Calculated properties

- trigonal As5 In6 P1 (space group P3m1, trigonal), (0001) plane strained biaxially by +2.4%, remaining dimensions unchanged: DFT (r2SCAN) (remark: without LO-TO splitting) highest zone-center phonon 302 cm⁻¹
- orthorhombic Ag1 Cu5 Pt2 (space group Cmmm, orthorhombic): SevenNet-l3i5 (machine-learned potential) (remark: without LO-TO splitting) highest zone-center phonon 221 cm⁻¹
- monoclinic Ga1 N4 Sc2 Y1 (space group C2/m, monoclinic): PET-MAD-S 1.6 (machine-learned potential) (remark: without LO-TO splitting) highest zone-center phonon 642 cm⁻¹
- tetragonal BiOI, -0.8% isotropic strain within the (001) plane: PBE+D3(BJ) (remark: without LO-TO splitting) highest zone-center phonon 435 cm⁻¹
- hexagonal Li1 Mg7 (space group P6̄m2, hexagonal), +1% isotropic strain within the (0001) plane: CHGNet 0.3.0 (machine-learned potential) (remark: without LO-TO splitting) highest zone-center phonon 228 cm⁻¹
- orthorhombic Ge1 O4 Pb1 (space group Cmmm, orthorhombic): SevenNet-0+D3(BJ) (machine-learned potential) (remark: without LO-TO splitting) highest zone-center phonon 709 cm⁻¹
- trigonal Al1 Ga3 N4 (space group P3m1, trigonal), -2.25% [0001] uniaxial strain, lateral dimensions fixed: DFT (PBE) (remark: without LO-TO splitting) highest zone-center phonon 766 cm⁻¹
- cubic O3 Pb1 Zr1 (space group Pm3̄m, cubic), at the lattice parameters of PbTiO₃: DFT (PBE) (remark: without LO-TO splitting) highest zone-center phonon 728 cm⁻¹
- cubic Ge1 Mn1 Ni1 Sn1 (space group F4̄3m, cubic): PET-OMat-S (machine-learned potential) (remark: without LO-TO splitting) highest zone-center phonon 155 cm⁻¹
- AlN (space group F-43m), -1% biaxial strain in the (111) plane: PW91 (remark: without LO-TO splitting) highest zone-center phonon 657 cm⁻¹; vs experimental value: AlN (F-43m): highest zone-centre phonon = 646 cm⁻¹ (film, infrared spectroscopic ellipsometry)
- trigonal Mo2 Nb2 Se7 Te1 (space group P3m1, trigonal): PBE+D3(BJ) (remark: without LO-TO splitting) highest zone-center phonon 336 cm⁻¹
- SnPb3 (space group Fm-3m): PET-OMat-S (machine-learned potential) (remark: without LO-TO splitting) highest zone-center phonon 60 cm⁻¹
- orthorhombic As2 Ga4 P1 Sb1 (space group Amm2, orthorhombic): SevenNet-l3i5+D3(BJ) (machine-learned potential) (remark: without LO-TO splitting) highest zone-center phonon 329 cm⁻¹
- Li2SnMoO6 (space group R-3), -4.5% biaxial strain in the (0001) plane, other dimensions held: DFT (LDA) (remark: without LO-TO splitting) highest zone-center phonon 906 cm⁻¹
- monoclinic Bi1 Li2 N4 Ta1 (space group C2/m, monoclinic): MACE-MPA-0 (machine-learned potential) (remark: without LO-TO splitting) highest zone-center phonon 594 cm⁻¹
- tetragonal Br1 Cl1 Li6 O2 (space group P4/mmm, tetragonal): DFT (PBE) (remark: without LO-TO splitting) highest zone-center phonon 546 cm⁻¹